First-principles data

Sr8RuIrO12 (space group R-3) by r2SCAN -> volume 14.9 Å³ per atom
MnIr2Al3 (space group P4/mmm) by r2SCAN -> volume 13.5 Å³ per atom
Nb2RhAu2 (space group Immm) by r2SCAN -> volume 16.6 Å³ per atom
half-Heusler ScNiSb (space group F-43m) by PBEsol -> volume 18.3 Å³ per atom
Cu5Zn2Al (space group I4/mmm) by PBEsol -> volume 12.1 Å³ per atom
In3Ga4AlAs8 (space group Pm) by PET-OMat-S (machine-learned potential) -> volume 25.9 Å³ per atom
Y2Pd5Si2 (space group P4/mmm) by r2SCAN -> volume 17.1 Å³ per atom
ScIn4N5 (space group Cm) by r2SCAN+D3(BJ)-ATM -> volume 15.3 Å³ per atom
Fr2PdBr6 (space group Fm-3m) by HSE06 -> volume 37.9 Å³ per atom
D024 TiPd3 (space group P63/mmc) by PBEsol -> volume 14.5 Å³ per atom [lab value: TiPd3 (Pm-3m): volume 13.94 Å³/atom (diffraction)]
Fe4Pt2Ni (space group I4mm) by SevenNet-l3i5 (machine-learned potential) -> volume 12.1 Å³ per atom
MgInBr3 (space group Pnma) by PET-OMAD-S (machine-learned potential) -> volume 27.7 Å³ per atom [lab value: volume 28.69 Å³/atom (diffraction)]
NaLiRu2O6 (space group C2) by MACE-MPA-0 (machine-learned potential) (remark: doubtful: it relaxed to a cell whose proportions differ from the given one's by over 8%) -> volume 12.9 Å³ per atom
Ba3AlN3 (space group P6_3/m) by r2SCAN -> volume 23.2 Å³ per atom
MgCd3Ir4Rh4Al4 (space group P-43m) by r2SCAN -> volume 14.7 Å³ per atom
ZrSnO4 (space group C2/c) by r2SCAN -> volume 11.5 Å³ per atom
KCrTe2 (space group R-3m) by PBEsol -> volume 28.3 Å³ per atom
Hf4GaSi (space group I422) by PET-MAD-S 1.6 (machine-learned potential) -> volume 19.0 Å³ per atom
Sc4Pd2Al (space group R-3m) by PET-OMat-S (machine-learned potential) -> volume 20.4 Å³ per atom
MnPdS2 (space group R-3m) by MACE-MPA-0 (machine-learned potential) -> volume 16.8 Å³ per atom
YbSb2O4Br (space group P4/mmm) by r2SCAN -> volume 15.7 Å³ per atom
BaMg2FeH8 (space group P-3m1) by PBEsol -> volume 10.0 Å³ per atom
LaAu2ZnAl (space group F222) by SOGGA -> volume 20.2 Å³ per atom
ThSi2-type YSi2 (space group I4_1/amd) by r2SCAN+SOC -> volume 19.2 Å³ per atom [lab value: YSi2 (P6/mmm): volume 17.71 Å³/atom (diffraction)]